First-principles data

Formula & Symmetry & Case & Theory & Remark & Result & measured \\
\hline
tetragonal Mg$_{4}$Pd$_{5}$Cu & P4/mmm & - & r2SCAN+D3(BJ)-ATM & - & DOS near E$_{F}$ (about ±0.4 eV) 0.284 states/eV per atom & - \\
MgBi2O6 & P42/mnm & Li substituting for Bi, 1 in 8 & PBE0-1/3 & doubtful & calculated largest energy gap near the Fermi level 2.202 eV; calculated HOMO-LUMO energy gap ΔE$_{HL}$ 2.202 eV & undoped MgBi2O6 (trirutile, P42/mnm): band gap 1.66 eV (powder, UV-Vis diffuse reflectance) \\
monoclinic Ca$_{3}$Sn$_{5}$GeP$_{6}$ & Cm & - & r2SCAN+rVV10 & - & DOS near E$_{F}$ (about ±0.4 eV) 0.111 states/eV per atom; E$_{mix}$ (ref. CaGe$_{2}$P$_{2}$ and CaSn$_{2}$P$_{2}$, both R$\bar{3}$m) 5.064 meV atom⁻¹ & - \\
YbBO3 & R-3c & neutral Yb vacancy, 40-atom cell & r2SCAN meta-GGA & 4f levels left out; 4f moments left out & net μ$_{spin}$ per cell 3 μ_B; maximum atom-resolved spin moment 0.312 μ_B & - \\
rhombohedral TaIrCoAl & R3m & Ge$_{\mathrm{Al}}$, 1 in 8 & PBEsol+DMFT & - & maximum PM-phase persistent d-shell moment 1.662 μ_B; instantaneous d-shell moment (maximum over sites) 1.928 μ_B & - \\
trigonal Pt$_{2}$Al$_{3}$ & P$\bar{3}$m1 & Ir$_{\mathrm{Al}}$ (11-fold site), 1 in 27 & GGA-PBEsol & - & ΔE$_{sub}$ 2.69 eV & - \\
trigonal HfSn$_{3}$S$_{7}$Te & P3m1 & - & rVV10 & - & DOS near E$_{F}$ (about ±0.4 eV) 0.219 states/eV per atom & - \\
orthorhombic Rb$_{2}$LiAsO$_{4}$ & Cmc2$_{1}$ & N$_{\mathrm{O}}$ (site 3 of 3), 1 in 24 & DSH & - & calculated largest energy gap near the Fermi level 5.779 eV; calculated HOMO-LUMO energy gap ΔE$_{HL}$ 5.779 eV; net μ$_{spin}$ per cell 1 μ_B; maximum atom-resolved spin moment 0.605 μ_B & - \\